Calculations on the (10-10) surface of HfMnGe (P-62m) (22.6 Å film) with PBEsol yield an E$_{vac}$ − E$_F$ of 3.82 eV. In experiments on undoped ZrO2 (P21/c), the band gap is 5.5 eV. With HSE06@PBE, we obtain for a neutral N interstitial in rutile-type zirconium dioxide (P4$_2$/mnm) (24-atom cell) (remark: doubtful) a calculated width of the largest electronic gap close to E$_F$ of 3.032 eV.